Simulation summary

PBEsol gives tetragonal TaSbSe5 (I4mm, No. 107) a mean atomic volume of 44.6 A^3/atom. PBEsol gives a sheet of HgZnBr4 a calculated band-gap energy of 2.09 eV. revPBE gives hcp Zr (+1% uniaxial strain along [0001], other dimensions held) an average DOS within approximately ±0.2 eV of the Fermi level of 1.037 states/eV per atom and a mean Fermi velocity ⟨vF⟩ of 2.859 10⁵ m/s. PBEsol gives B4NPSb2 (R3m) a formation energy per atom of 0.43 eV/atom. PBE predicts that a two-dimensional (2D) nanosheet of GeCrTe3 (+2.4% biaxial strain in its plane) has a net magnetic moment μ of 0.60 Bohr magnetons per atom. HSE06@PBE gives trigonal CdZnTe2 (P3m1, No. 156) (+1.5% biaxial strain in the (0001) plane) a calculated minimum direct band gap of 1.319 eV. PBE predicts that orthorhombic Si3C (Pmn21, No. 31) has a calculated band-gap energy of 0.00 eV. Experiment gives unstrained Te (hexagonal-rhombohedral, P3121) a density of 6.25 g/cm³. Experiment gives unstrained Te (selenium type, hexagonal, P3121) a = 4.457, c = 5.929 Å. PBE+D3(BJ) gives trigonal Te (P3221, No. 154) (+0.5% uniaxial strain along [1-100]) a length of lattice vector a of 4.329 Å, a c-axis length of 5.966 Å, a crystal density of 6.586 g/cc and an average lateral strain of -0.139 %. PBE predicts that cubic Mn3GaN (Pm-3m, No. 221) has a net magnetic moment μ of 0.59 Bohr magnetons per atom. MACE-MPA-0 (machine-learned potential) predicts that orthorhombic WCrO4 (Cmmm, No. 65) (+1% uniaxial strain along [001]) (remark: doubtful: it relaxed to a cell whose proportions differ from the given one's by over 8%) has a strain-induced change in total energy of 1.105 meV atom⁻¹ and an applied uniaxial stress (σ > 0 for tension) of 3.130 GPa. PBE+D3(BJ) gives trigonal SnSe2 (P-3m1, No. 164) (on the lattice of SnS2) a mean nearest-neighbor separation of 2.672 Å and an avg. NN distance at the Se site (3 neighbors) of 2.672 Å. PBEsol predicts that tetragonal RuFe2Pt (P4/mmm, No. 123) (-0.8% uniaxial strain along [110]) has an average lateral strain of 0.196 %. When unstrained Li2H2SeO5 (P21) is measured, the volume is 11.30 Å³/atom (293 K, diffraction). PBEsol gives monoclinic Li2H2SeO5 (P21, No. 4) (-0.8% uniaxial strain along [001]) a mean atomic volume of 11.2 A^3/atom. PBE predicts that tetragonal Mg2SnZnO4 (I4mm, No. 107) (remark: doubtful: it includes the strain energy of another functional's geometry) has a formation energy per atom of -1.76 eV/atom. GFN1-xTB (tight binding) predicts that 6H-SiC (P63mc, No. 186) has a minimum optical phonon frequency ω_min at the Γ point (imaginary modes negative) of 123.2 cm^-1. PW91 predicts that Ag2InSn (Cmmm) has a calculated band-gap energy of 0.00 eV. PBE+rVV10L gives cubic FeGa4 (Im-3m, No. 229) (remark: doubtful) a bulk modulus B0 of 99 GPa. AM05 predicts that orthorhombic TiNiGe2 (Pmn21, No. 31) has a formation energy per atom of -0.41 eV/atom. GFN1-xTB (tight binding) gives monoclinic Ga3AlO6 (Cm, No. 8) (+1.5% uniaxial strain along [001]) a strain-induced change in total energy of 0.927 meV atom⁻¹ and an applied uniaxial stress (σ > 0 for tension) of 1.703 GPa. PBEsol gives rhombohedral FeAlO3 (R32, No. 155) (at 4 GPa) a length of lattice vector a of 4.857 Å, a c-axis length of 13.22 Å, a crystal density of 4.826 g/cc and a mean nearest-neighbor separation of 1.873 Å. MACE-MPA-0 (machine-learned potential) predicts that Tl2CuInCl6 (P-3m1) has a mean atomic volume of 29.0 A^3/atom. r2SCAN gives Li3Mn4NiO8 (C2/m) a maximum spin magnetic moment on a single atom of 4.260 μ_B. PBE gives Rh3AgB4 (Pmm2) (+1% uniaxial strain along [001]) a length of lattice vector a of 3.602 Å, a unit-cell edge length b of 3.734 Å, a c-axis length of 6.371 Å, a crystal density of 8.912 g/cc, a mean nearest-neighbor separation of 2.066 Å and a shortest Ag–X distance (X in the first shell) of 2.370 Å. LDA predicts that a two-dimensional (2D) nanosheet of ZrS2 (+1% uniaxial strain along a shortest lattice vector) has an ionization energy of 6.48 eV.